DFT results

Within PBE, a (001)-oriented surface of SrLu4Rh5 in P4/mmm is found to have a surface energy of 0.69 J/m^2. AlN–GaN alloy (1% GaN) doped with Mg to 10^15.8 cm⁻³, grown at 1250 °C, anion share 0.9 and a hydrogen partial pressure of 10^0 bar, with a post-growth anneal at 800 °C was studied in VASP (PBEsol with hybrid band edges) (remark: hydrogen from H2 or its compound with the anion, whichever gives it the lower chemical potential), where its EA − EV equals 1.21 eV. YScGeI in P3m1 was studied in r2SCAN (remark: the magnetic order is undecided), where its net magnetic moment μ equals 0.00 μ_B/atom. Ba2PtHg in Fm-3m was studied in r2SCAN, where its ΔEf equals -0.63 eV atom⁻¹. Ru(0001), 300 °C, 100 Pa was studied in VASP (RPBE), where its lowest second-layer exchange energy equals 0.00 eV, its forward activation energy of the OH + H step equals 1.12 eV and its base-10 logarithm of the cleaning time in seconds equals 2.62. K3Cu3Se2S in Cmcm was studied in r2SCAN+rVV10, where its cell volume per atom equals 28.0 Å³ per atom. A (001)-oriented surface of Pt5GaP in P4/mmm (another termination) was studied in r2SCAN+rVV10, where its surface energy equals 1.87 J/m^2. Ca4OF6 in P42/nmc was studied in r2SCAN, where its cell volume per atom equals 14.4 Å³ per atom. Within PBE, a (10-11)-oriented surface of BaIr2 in P6/mmm is found to have an E_vac − EF of 3.52 eV. Within HSE06, Rb2SnO3 in Cmcm is found to have a calculated direct gap Eg^dir of 3.93 eV. Within r2SCAN, D022-ScAl3 in I4/mmm (spin-restricted) is found to have a ΔEf of -0.38 eV atom⁻¹. Experiment gives ScAl3 (L12 ordered cubic, Pm-3m) a formation enthalpy of -174 kJ/mol (300 K). Sc3BeBi in Pm-3m was studied in r2SCAN+rVV10, where its cell volume per atom equals 22.2 Å³ per atom. Within r2SCAN, LaPd2Ga3 in P6/mmm is found to have a calculated band-gap energy of 0.00 eV. A (101)-oriented surface of YbRhGe in Pnma was studied in r2SCAN, where its surface energy equals 1.06 J/m^2. The (112) surface of Cs2PdBr4F2 in I4/mmm was studied in r2SCAN+rVV10, where its surface energy equals 0.19 J/m^2. Within vdW-DF3-opt2, ThNI in P4/nmm is found to have a net magnetic moment μ of 0.00 μ_B/atom. Li2PdGa in F-43m was studied in r2SCAN+rVV10, where its cell volume per atom equals 13.7 Å³ per atom. Within our DFT code (PBEsol), Si: silicon with 1 B and 1 H added, and 3 Si removed, structure e08c71 is found to have an energy relative to the starting structure of -1.70 eV. Within HSE06, KAuO2 in Pmmm is found to have a calculated band-gap energy of 2.88 eV. LiBa2CaBiI4 in Cmc21 was studied in r2SCAN, where its net magnetic moment μ equals 0.00 μ_B/atom. Within r2SCAN, orthorhombic WP (spin-restricted) is found to have a ΔEf of -0.39 eV atom⁻¹. KSb4F13 in I-4 was studied in HSE06, where its calculated direct gap Eg^dir equals 6.34 eV. Within r2SCAN, SiO2: α-quartz with 1 O and 3 H added, and 1 Si removed, structure ae33c9 is found to have an energy relative to the starting structure of -11.61 eV. RhSiP in Pmn21 was studied in r2SCAN, where its density equals 5.99 g/cm3, its energy above the lowest-energy combination of other phases equals 123 meV per atom, its energy of cohesion equals 5.07 eV atom⁻¹ and its DOS at the Fermi level equals 0.18 per eV per atom. A (110)-oriented surface of LaAc3 in Pm-3m was studied in PBE, where its surface energy equals 0.68 J/m^2. three-coordinated O vacancy next to the Al dopant in the polar phase of HfO2 (Δμ(O) = −2 eV) was studied in VASP (PBEsol, Makov-Payne), where its thermal ionisation energy of the first trapped electron equals 1.19 eV, its optical trap depth of the first electron equals 2.22 eV, its correlation energy (U) equals 0.172 eV and its binding energy (BE) equals 1.19 eV. beta-Mg2SiO4 was studied in r2SCAN, where its density equals 3.47 g/cm3, its energy above the lowest-energy combination of other phases equals 38 meV per atom and its energy of cohesion equals 5.82 eV atom⁻¹. Experimentally, it has a density of 3.47 g/cm³ (wadsleyite). The (001) surface of Th3SbO5 in P4/nmm was studied in r2SCAN+rVV10, where its surface energy equals 0.72 J/m^2. LaOs2P2 in I4/mmm was studied in PBE, where its net magnetic moment μ equals 0.00 μ_B/atom. Within DD-r2SCANH with spin-orbit coupling, Rb2SiS3 in C2/m is found to have an Eg^dir − Eg (DD-r2SCANH) of 0.09 eV. Within RPBE, a (110)-oriented surface of Sr2Sb in I4/mmm (remark: on (110), nearest to Sr) is found to have a dissociative adsorption barrier of gas-phase NH3 (RPBE) of 0.23 eV, a DFT-RPBE NH3 dissociation barrier relative to the adsorbed molecule of 0.92 eV and a RPBE transition-state energy for NH3 dissociation of 0.23 eV. Zn-doped (10^16 cm⁻³) CuGaS2 alloyed with 39% CuAlS2 and grown at 950 °C with an anion share of 1 and a Cu share of 1 was studied in our DFT code (r2SCAN), where its log₁₀ of the valence-band hole concentration in cm⁻³ equals 21.07, its log₁₀(compensating charge density/cm⁻³) equals 16.77 and its supersaturation expressed as a chemical potential difference equals -1.31 eV.